hexagonal HgS2Zn in P-6m2, #187 by GGA-PBEsol => calculated E_gap 0.00 eV
GaInSe2, 2D sheet by r²SCAN => calculated E_gap 1.78 eV
orthorhombic GeO4Si in Cmmm, #65 by HSEsol => calculated E_gap 4.65 eV
hexagonal gallium nitride in P-6m2, #187 by revTPSS => calculated E_gap 0.00 eV [experimental value: GaN (phase not stated): band gap 3.5 eV (300 K, direct, approximate)]
monoclinic Mo3NbW2 in C2/m, #12 by rev-vdW-DF2 => calculated E_gap 0.00 eV
monoclinic Ga4Se7Sn in Pc, #7, [001] axis strained by +1%, remaining dimensions unchanged by HSE06@PBE => calculated E_gap 2.45 eV [experimental value: unstrained Ga4Se7Sn (Pc): band gap 2.55 eV]
BiNbSe4, 2D sheet by GGA-PBEsol => calculated E_gap 0.00 eV
rhombohedral B2NP in R3m, #160, biaxially strained by -1% in the (0001) plane by GFN1-xTB (tight binding) => calculated E_gap 1.48 eV